First-principles data

Crystal  Symmetry  System  expt.  Theory  Mean atomic volume [Å³/atom]
orthorhombic LaO4Ta  -  -  volume = 13.72 Å³/atom (diffraction)  MACE-MPA-0 (machine-learned potential)  14.1
trigonal BrClLi2  P3m1, no. 156  +2% biaxial strain in the (0001) plane  -  DFT-r2SCAN  23.1
tetragonal perovskite BaO3Ti  -  -0.75% biaxial strain in the (100) plane  unstrained BaO3Ti (P4mm): volume = 12.81 Å³/atom (298 K, diffraction)  PET-MAD-S 1.6 (machine-learned potential)  12.8
orthorhombic MoNb2Se8W  Imm2, no. 44  +3% biaxial strain in the (010) plane  -  GFN1-xTB (tight binding)  19.5
TiNb2N3  I4/mmm  -  -  DFT-r2SCAN  10.4
C40 CrSi2  P6_222, no. 180  at 3 GPa  CrSi2 (P6422) at ambient pressure: volume = 12.02 Å³/atom (diffraction)  DFT-PBEsol  11.4
rhombohedral Co6Cu  R-3m, no. 166  -1% biaxial strain in the (0001) plane  -  DFT-PBEsol  10.4
VFeP  Pnma  -  -  DFT-PBE  11.4
monoclinic C4HfTi2W  C2/m, no. 12  -  -  SevenNet-0 (machine-learned potential)  10.8
HfTa3N4  R-3m  -  -  PET-OMAD-S (machine-learned potential)  10.6
orthorhombic GaGd2O7Sb  Imma, no. 74  -  -  PBE+U  12.8
rhombohedral PbS2Sn  R-3m, no. 166  -  -  DFT-PBE  25.9
monoclinic AsGa2P  Cm, no. 8  -0.8% uniaxial strain along [001]  -  GFN1-xTB (tight binding)  23.1
trigonal Al2As3In  P3m1, no. 156  +2.4% uniaxial strain along [0001]  -  DFT-PBEsol  24.9
omeiite (As2Os)  -  +1.5% biaxial strain in the (010) plane  unstrained As2Os (Pnnm): volume = 16.82 Å³/atom (diffraction)  DFT-r2SCAN  17.4
Ti2CN  R-3m  -  -  GFN1-xTB (tight binding)  9.5
wurtzite GaSb  P6_3mc, no. 186  -  -  DFT (LDA)  27.8
rhombohedral Li2NbO6Sb  R3, no. 146  -  -  DFT (LDA)  10.3
monoclinic Mo3NbS7Se  Pm, no. 6  -1.5% biaxial strain in the (001) plane  -  rev-vdW-DF2  18.0
Ge3Si3N8  C2  -0.8% biaxial strain in the (001) plane  -  SevenNet-0 (machine-learned potential)  10.5
cubic O3TiZn  Pm-3m, no. 221  at 8 GPa  -  PBEsol+U  10.8
cubic HgPd2Sb  Fm-3m, no. 225  -  -  DFT-PBEsol  18.2
rhombohedral AlAsInP  R3m, no. 160  -  -  DFT-PBEsol  24.1
Sr2Ca2Ni3F14  P-62m  -  -  PBE+U  13.2